First-principles data

## Pt₂Cu in Pnma, (210) slab, slab: large
DFT (r2SCAN) results
adsorption energy of H by r2SCAN: -0.66 eV
adsorption energy of OOH by r2SCAN: 3.60 eV
adsorption energy of H less that of OOH by r2SCAN: -4.26 eV

## CuCoS₄ in P2₁/c
DFT (r2SCAN) results
shear modulus: 49 GPa
Young's modulus: 125 GPa

## Pr₃SbO₇ in Cmcm
hybrid DFT (HSE06) results
remark: 4f levels left out
computed least direct gap: 4.91 eV

## LaGaSe₂ in R3̄m
r2SCAN+rVV10 results
bulk modulus: 40 GPa

## Y₂CdIn in Fm3̄m
DFT (r2SCAN) results
formation energy: -0.53 eV per atom

## Ta₆W in R3̄
r2SCAN+rVV10 results
net magnetic moment: 0.00 μB per atom

## SiTeS in P2₁/c, nitrogen interstitial defect (Nᵢ)
the study of a defect (r2SCAN+rVV10, against HSE06's band edges) results
defect's formation energy in mid-gap, under the growth that favours it: 2.77 eV
interstitial's formation energy in mid-gap, from its element: 0.60 eV

## HgNi₂O₄ in I4₁/amd, (001) slab
r2SCAN+U+rVV10 results
ionization potential: 6.17 eV

## Fe₁₄CoGe in Cmmm
DFT (r2SCAN) results
net magnetic moment: 2.41 μB per atom

## MgZrN₂ in I4₁/amd
DFT (r2SCAN) results
density: 5.21 g/cm³
energy above competing phases: -112 meV/atom
cohesive energy: 5.85 eV/atom

## Zn₈MnTa₁₅N₃₂ in P1
DFT (r2SCAN) results
formation energy: -0.93 eV per atom

## Ni₅Rh₆ in P1̄
r2SCAN+rVV10 results
largest atomic moment: 0.97 μB
magnetisation: 0.69 T
size of the spin polarisation at Fermi level: 12 %
lead of parallel spins over the best other order: 18 meV per magnetic atom

## Cr2NbO8 in C2/m
r2SCAN+rVV10 results
remark: the magnetic order is undecided
net magnetic moment: 0.09 μB per atom

## C₆H₅ON₂Cl in P2₁/c
r2SCAN+rVV10 results
volume: 10.5 Å³ per atom
experimental value: volume 11.26 Å³/atom (293 K, diffraction)

## Bi₁₇In₆AlO₃₆ in P1
r2SCANh results
formation energy: -1.41 eV per atom

## SrCu₄P₃ in P4/mmm
DFT (r2SCAN) results
elongation of the equilibrium shape: 1
flatness of the equilibrium shape: 1.37
share of the equilibrium shape on its main form of face: 70 %
mean surface energy of the equilibrium shape: 0.67 J/m²
formation energy of a 5 nm particle: -0.369 eV per atom
sphericity of the equilibrium shape: 0.90

## HgCd₃ in P6₃/mmc
DFT (r2SCAN) results
net magnetic moment: 0.00 μB per atom

## RhW₇S₁₆ in P1
HSE06+D3 results
net magnetic moment: 0.00 μB per atom

## cubic strontium titanium oxide, (211) slab
r2SCAN+rVV10 results
surface energy: 1.48 J/m²

## YHf₂N₃ in P3̄m1, dilute-limit Cr incorporation
DFT (r2SCAN) results
heat of solution of Cr: 1.19 eV
heat of solution of Cr at saturation: 1.19 eV
change of volume by one atom of Cr: -4.2 Å³

## Ag₂MnF₆ in P3̄m1
DFT (r2SCAN) results
volume: 12.2 Å³ per atom

## BaTe₂F₁₀ in C2/c
hybrid DFT (HSE06) results
computed least direct gap: 6.70 eV
computed band gap with spin-orbit coupling: 6.46 eV

## CuPt-ordered GaAlAs₂, (112̄0) slab
the study of adsorption in HSE06 (starting from r2SCAN's structures) results
adsorption energy of CO by HSE06: -0.50 eV
adsorption energy of NH3 by HSE06: -1.51 eV
adsorption energy of CO less that of NH3 by HSE06: 1.01 eV

## CuHg₂InS₄ in Pmn2₁, (110) slab
the study of adsorption in HSE06 (starting from r2SCAN+rVV10's structures) results
adsorption energy of C by HSE06: 4.94 eV

## LiAlTiO₄ in P4₃22
DFT (r2SCAN) results
volume: 9.7 Å³ per atom

## Ti2PtN in Cmcm
DFT (PBEsol) results
net magnetic moment: 0.00 μB per atom

## SrEr₂Se₄ in P2/m
r2SCAN+rVV10 results
formation energy: -2.23 eV per atom

## ZrSnO4 in P2/c
hybrid DFT (HSE06) results
computed least direct gap: 5.42 eV

## HfRhCu₂ in F4̄3m
r2SCAN+rVV10 results
volume: 14.4 Å³ per atom

## MnNb₃Se₈ in P6₃/mmc
r2SCAN+rVV10 results
computed band gap: 0.19 eV

## Er₂Ni₂Al in Immm
DFT (r2SCAN) results
remark: 4f levels left out
computed band gap: 0.00 eV

## Ti₄SnO₁₀ in P1̄
r2SCAN+rVV10 results
density: 4.87 g/cm³
energy above competing phases: 26 meV/atom
cohesive energy: 6.51 eV/atom